Task: estimate the MACE-MPA-0 (machine-learned potential) result for Al$_{5}$Rh$_{4}$Co in P4/m.
Answer: average volume per atom 13.2 Å3/atom

Task: estimate the PBEsol result for ordered Mg$_{0.25}$Zn$_{0.75}$S in P3m1 ((0001) in-plane biaxial strain of -1.5%).
Answer: average volume per atom 19.6 Å3/atom

Q: What does PBE+D3(BJ) give for InB$_{6}$Sb$_{7}$ in Fmm2?
A: The average volume per atom is 22.6 Å3/atom.

Task: estimate the PBE result for GaBaGeH in P3m1.
Answer: average volume per atom 21.7 Å3/atom

Q: What does PBEsol give for normal spinel In$_{2}$MgO$_{4}$?
A: The average volume per atom is 12.8 Å3/atom.

Task: estimate the PET-OMat-S (machine-learned potential) result for AlIn$_{3}$P$_{2}$As$_{2}$ in Cm.
Answer: average volume per atom 26.3 Å3/atom

Task: estimate the PET-OMat-S (machine-learned potential) result for Ru$_{2}$WNbO$_{8}$ in P2/m ((100) in-plane biaxial strain of +1.6%) (remark: doubtful: it relaxed to a cell whose proportions differ from the given one's by over 8%).
Answer: average volume per atom 11.6 Å3/atom

Task: estimate the r2SCAN result for Ti2IrNiSi2 in Pmn21 (+1.5% biaxial strain in the (100) plane).
Answer: average volume per atom 14.0 Å3/atom

Task: estimate the MACE-MPA-0 (machine-learned potential) result for ordered PtIn$_{1.5}$Ga$_{0.5}$ in P$\bar{4}$m2 (-1% uniaxial deformation along [100]).
Answer: average volume per atom 21.6 Å3/atom

Task: estimate the PBEsol result for PNbO$_{4}$ in Cmmm.
Answer: average volume per atom 9.4 Å3/atom

Q: What does SevenNet-l3i5 (machine-learned potential) give for BaSiCO in P3m1?
A: The average volume per atom is 19.4 Å3/atom.

Q: What does PET-OMAD-S (machine-learned potential) give for HgPbS$_{2}$ in R$\bar{3}$m?
A: The average volume per atom is 22.8 Å3/atom.

Task: estimate the r2SCAN result for 4H hexagonal Ag.
Answer: average volume per atom 17.3 Å3/atom
Experiment gives it a volume of 18.04 Å³/atom (diffraction).

Task: estimate the r2SCAN result for ordered Hf$_{0.5}$Ti$_{0.5}$N in Pmmn.
Answer: average volume per atom 10.6 Å3/atom

Task: estimate the GFN1-xTB (tight binding) result for Ga4As3N in P-43m.
Answer: average volume per atom 20.9 Å3/atom

Q: What does r2SCAN give for SnHfO$_{4}$ in P4/mmm (pressurized to 8 GPa)?
A: The average volume per atom is 10.5 Å3/atom.

Task: estimate the PBE result for SnBi$_{2}$CaO$_{6}$ in R$\bar{3}$.
Answer: average volume per atom 15.6 Å3/atom

Q: What does PET-MAD-S 1.6 (machine-learned potential) give for ZnGeSe$_{2}$ in R$\bar{3}$m?
A: The average volume per atom is 20.5 Å3/atom.

Task: estimate the PET-MAD-S 1.6 (machine-learned potential) result for TlWRb$_{2}$F$_{6}$ in Fm$\bar{3}$m.
Answer: average volume per atom 20.0 Å3/atom

Task: estimate the PBEsol result for MoW$_{2}$O$_{9}$ in P4/mmm.
Answer: average volume per atom 13.7 Å3/atom

Q: What does PBEsol give for Sn$_{2}$GePb in Pmm2?
A: The average volume per atom is 33.2 Å3/atom.

Task: estimate the PBE result for GaCsS$_{2}$-mC16 in C2/c ((001) in-plane biaxial strain of -1.2%).
Answer: average volume per atom 32.6 Å3/atom
In experiments on unstrained GaCsS2 (C2/c), the volume is 30.83 Å³/atom (diffraction).

Q: What does LDA give for ordered Hf$_{0.5}$Ti$_{0.5}$O$_{2}$ in P$\bar{4}$m2 (pressurized to 12 GPa)?
A: The average volume per atom is 9.5 Å3/atom.

Task: estimate the SevenNet-l3i5 (machine-learned potential) result for RuCoNi in I4mm.
Answer: average volume per atom 11.7 Å3/atom